{"formula": "Ga6Mg3As8", "sg": "P-42m", "xc": "DFT-r2SCAN", "bulk modulus [GPa]": 64}
{"formula": "Ca3C16I2", "sg": "R-3m", "xc": "r²SCAN+rVV10", "density [g/cm³]": 3.02, "energy above competing phases [meV/atom]": 27, "cohesive energy [eV/atom]": 6.64, "states at Fermi level [per eV per atom]": 0.14}
{"formula": "Ir2Co6Mn", "sg": "P-31m", "xc": "DFT-r2SCAN", "largest atomic moment [μB]": 3.29, "magnetisation [T]": 1.68, "size of the spin polarisation at Fermi level [%]": 67, "lead of parallel spins over the best other order [meV per magnetic atom]": 46}
{"formula": "Bi2Cs4O5(010) slab", "sg": "P-1", "xc": "r²SCAN+rVV10", "surface energy [J/m²]": 0.30}
{"formula": "RhCa6Ba2", "sg": "Fm-3m", "xc": "r²SCAN+rVV10", "remark": "the magnetic order is undecided", "magnetic moment [μB per atom]": 0.00}
{"formula": "wurtzite ZnO", "sg": "P63mc", "case": "(10-10) surface", "xc": "HSE06, as a correction to r²SCAN+rVV10", "ionisation energy by HSE06 at the most stable face [eV]": 7.03, "electron affinity by HSE06 [eV]": 4.48, "measured": "ionisation energy 7.82 eV ((10-10) face), electron affinity 4.6 eV (single crystal, (10-10) face, sputtered and annealed, extrapolated to time zero after annealing, ARUPS)"}
{"formula": "Pa3LuN4", "sg": "P4/nmm", "case": "face: (0 0 1), rich: Pa", "xc": "DFT-r2SCAN", "surface energy of the lowest termination of (001) at the Pa-rich limit [J/m²]": 1.59, "work function of the lowest termination of (001) at the Pa-rich limit [eV]": 1.63}
{"formula": "Ta2BaO6", "sg": "P63/mcm", "xc": "r²SCANh", "calculated band gap [eV]": 5.70, "measured": "Ta2BaO6 (orthorhombic): band gap 4.1 eV"}
{"formula": "Al4NiBeO8", "sg": "R-3m", "xc": "r²SCAN+U", "bulk modulus [GPa]": 213}
{"formula": "Cs2Pt2In", "sg": "C2/m", "xc": "r²SCAN+rVV10", "calculated band gap [eV]": 0.00}
{"formula": "NiTh2N(110) slab", "sg": "Cmcm", "case": "nonmagnetic calculation", "xc": "DFT (LDA)", "work function [eV]": 2.97}
{"formula": "BeEu2Si3", "sg": "P63/mmc", "xc": "DFT-r2SCAN", "magnetic moment [μB per atom]": 0.00}